monoclinic C4H8N4 (space group P2_1/c) by r2SCAN+rVV10 → volume 8 A^3/atom; vs lab value: volume 9.03 Å³/atom (293 K, diffraction)
Cu3GaTe4 (space group Pmn21) by r2SCAN+rVV10 → volume 26 A^3/atom
Zr2GeSi (space group P21/m) by DFT-r2SCAN → volume 18 A^3/atom
Ti2FeNiPd2Al2 (space group P-4m2) by DFT-r2SCAN → volume 14 A^3/atom
triclinic AgCrTiS4 (space group P1) by DFT-r2SCAN → volume 20 A^3/atom
ZrTa2AlC2 (space group P63/mmc) by DFT-r2SCAN → volume 14 A^3/atom
cubic TiFeIrAl (space group F-43m) by DFT-r2SCAN → volume 13 A^3/atom
KBe2CrF8 (space group R-3) by r2SCAN+U → volume 13 A^3/atom
orthorhombic ScTaNi2Pt4 (space group Pmm2) by DFT-r2SCAN → volume 15 A^3/atom
hexagonal Zr4ZnC2S (space group P-6m2) by DFT-r2SCAN → volume 16 A^3/atom
ZrRh4Zn2Ge (space group P4/mmm) by DFT-r2SCAN → volume 14 A^3/atom
orthorhombic C6H5AgN2O2S (space group P2_12_12_1) by r2SCAN+rVV10 → volume 10 A^3/atom; vs lab value: volume 11.01 Å³/atom (298 K, diffraction)
monoclinic K2(SH)(SeH) (space group Pm) by DFT-r2SCAN → volume 25 A^3/atom
cubic CaLaPt4 (space group F-43m) by DFT-r2SCAN → volume 19 A^3/atom
trigonal BaSc2P2 (space group P-3m1) by r2SCAN+rVV10 → volume 26 A^3/atom
triclinic C16H26Cl2N2O16 (space group P-1) by r2SCAN+rVV10 → volume 9 A^3/atom